Relaxed structures from a DFT study of Li on Dy's site in Dy2O3 (Ia-3)

They can include metastable forms and reference structures, such as a clean host or a free molecule. Learned potentials proposed many of the starting structures, and made any amorphous part.

A periodic cell (Dy31LiO48, charge +1, atomic moments summing to 0.9 μB), relaxed in r2SCAN with forces of up to 0.38 eV/Å left:
80
Lattice="0 0 -10.5989 0 10.5989 0 10.5989 0 0" pbc="T T T"
Dy 7.969 7.635 -10.591
Dy 2.704 3.02 -10.534
Dy 2.753 8.301 -10.495
Li 9.985 0.125 -10.432
O 3.777 1.342 -9.575
O 6.784 3.924 -9.558
O 1.51 6.661 -9.597
O 9.051 9.209 -9.514
O 9.445 1.552 -9.193
O 1.062 3.803 -9.23
O 6.356 6.79 -9.233
O 4.293 9.068 -9.217
O 6.633 1.023 -9.111
O 3.919 4.241 -9.126
O 9.241 6.309 -9.141
O 1.461 9.447 -9.08
Dy 5.313 2.641 -8.296
Dy 10.579 7.977 -8.342
Dy 8.307 0.002 -7.984
Dy 2.299 5.31 -7.959
Dy 7.623 5.283 -7.971
Dy 2.988 10.595 -7.934
Dy 10.59 2.603 -7.652
Dy 5.325 7.921 -7.599
O 1.38 1.02 -6.78
O 9.234 4.222 -6.817
O 3.93 6.33 -6.799
O 6.681 9.539 -6.81
O 4.257 1.496 -6.688
O 6.351 3.785 -6.683
O 1.042 6.787 -6.686
O 9.584 9.102 -6.662
O 1.511 3.919 -6.366
O 9.135 1.352 -6.308
O 6.807 6.65 -6.348
O 3.798 9.217 -6.32
Dy 0.016 5.25 -5.357
Dy 5.348 0.002 -5.342
Dy 2.664 2.329 -5.337
Dy 7.957 2.97 -5.318
Dy 5.303 5.279 -5.311
Dy 2.661 7.569 -5.307
Dy 7.933 8.298 -5.341
Dy 10.585 10.597 -5.304
O 6.81 1.366 -4.261
O 3.818 3.911 -4.252
O 9.11 6.655 -4.284
O 1.503 9.16 -4.112
O 6.329 9.085 -3.953
O 1.102 1.478 -3.896
O 9.554 3.786 -3.937
O 4.244 6.756 -3.928
O 3.978 1.052 -3.846
O 6.693 4.256 -3.815
O 1.355 6.286 -3.814
O 9.217 9.523 -3.821
Dy 10.495 7.84 -3.127
Dy 5.337 2.658 -3
Dy 2.456 0.003 -2.808
Dy 8.277 5.28 -2.659
Dy 2.986 5.257 -2.646
Dy 7.619 10.596 -2.64
Dy 10.508 2.618 -2.347
Dy 5.302 7.921 -2.326
O 9.166 1.104 -1.53
O 1.39 4.09 -1.497
O 6.694 6.34 -1.514
O 3.854 9.492 -1.497
O 6.303 1.467 -1.384
O 4.268 3.789 -1.369
O 9.651 6.863 -1.38
O 9.092 3.962 -1.065
O 6.767 9.21 -1.067
O 1.549 1.148 -1.015
O 3.801 6.652 -1.04
O 1.095 10.436 -0.763
Dy 7.95 2.304 -0.012
Dy 0.017 5.275 -0.008
Dy 5.328 5.3 -0.013
Dy 5.328 10.597 -0.006
